Q: What does r2SCAN give for TaNi2Al3 (P4/mmm)?
A: The volume per atom is 13 Å3/atom.

Task: estimate the r2SCAN result for NbSnBi (Fddd).
Answer: volume per atom 23 Å3/atom

Measurements on BaSb2 (P21/m) find a volume of 35.13 Å³/atom (diffraction).
Q: What does r2SCAN+rVV10 give for BaSb2 (P21/m)?
A: The volume per atom is 35 Å3/atom.

Task: estimate the r2SCAN result for Nb2V3Ge (P63/mmc).
Answer: volume per atom 15 Å3/atom

As measured, C12H30I4N2 (C2/m) has a volume of 11.72 Å³/atom (295 K, diffraction).
Q: What does r2SCAN+rVV10 give for C12H30I4N2 (C2/m)?
A: The volume per atom is 11 Å3/atom.

In experiments on Ca2RuO4 (Pbca), the volume is 12.69 Å³/atom (diffraction).
Task: estimate the r2SCAN result for dicalcium ruthenate (I4/mmm).
Answer: volume per atom 13 Å3/atom

Q: What does r2SCAN+U give for Cr2UVO8 (Cmmm)?
A: The volume per atom is 11 Å3/atom.

Task: estimate the r2SCAN result for Zr3Mn (P4/mmm).
Answer: volume per atom 21 Å3/atom

Task: estimate the r2SCAN+rVV10 result for TiTe5 (Cmcm).
Answer: volume per atom 32 Å3/atom

Task: estimate the r2SCAN result for ordered Mg0.5Zn0.5Pt (I4/mmm).
Answer: volume per atom 15 Å3/atom

Experiment gives Gd6FeBi2 (P-62m) a volume of 28.43 Å³/atom (170 K, diffraction).
Task: estimate the r2SCAN+rVV10 result for Gd6FeBi2 (P-62m).
Answer: volume per atom 29 Å3/atom

Task: estimate the r2SCAN result for Li2PdRhF8 (Cmmm).
Answer: volume per atom 11 Å3/atom